DFT (PBE) gives Ce1 Ru2 Si2 in I4/mmm a calculated energy gap of 0.0 eV. In experiments on Ce1 Ru2 Si2 (I4/mmm), the band gap is 0 eV (a metal, no gap).
GLLB-SC gives O3 Y2 in R$\bar{3}$c (in the In$_{2}$O$_{3}$ lattice) a calculated energy gap of 8.3 eV. Experimentally, unstrained O3 Y2 (cubic, Ia-3) has a band gap of 5.6 eV.
DFT (LDA) gives ordered Mg$_{0.5}$Zn$_{0.5}$O in P3m1 a calculated energy gap of 1.6 eV. As measured, Mg0.5Zn0.5O (alloy) has a band gap of 4.5 eV (film).
HSE06@PBE predicts that Cd1 Mg1 O4 Zn2 in Pm (-1% strain applied along the [001] axis) has a calculated energy gap of 2.4 eV.
HSE06@PBE predicts that Ge1 N4 Si2 in Pm (under biaxial strain of -2.25% in the (010) plane) has a calculated energy gap of 5.1 eV.
hybrid DFT (HSE06) predicts that Hf1 O4 Si1 in C2/m (in the HfTiO$_{4}$ lattice) has a calculated energy gap of 5.5 eV. When unstrained Hf1 O4 Si1 (amorphous) is measured, the band gap is 6.0 eV.
DFT (PBEsol) predicts that Co6 Si6 Zr1 in P6/mmm has a calculated energy gap of 0.0 eV.
mBJ predicts that Hf1 O6 Pb2 Ti1 in P4/mmm has a calculated energy gap of 2.4 eV.
GW (G0W0 from PBE) predicts that HfZrO4 in P-4m2 (-0.8% uniaxial strain along [110]) has a calculated energy gap of 5.9 eV.
DFT (PBEsol) gives Al1 Ga1 P1 Sb1 in Pm a calculated energy gap of 0.3 eV.
TPSS predicts that Si1 Ti1 in Cmmm (+0.8% strain applied along the [001] axis) has a calculated energy gap of 0.0 eV. In experiments on unstrained Si1 Ti1 (Pnma), the band gap is 0 eV (metallic, no gap).
SCAN predicts that Sc1 Y1 in P$\bar{6}$m2 (under biaxial strain of +2.4% in the (0001) plane) has a calculated energy gap of 0.0 eV.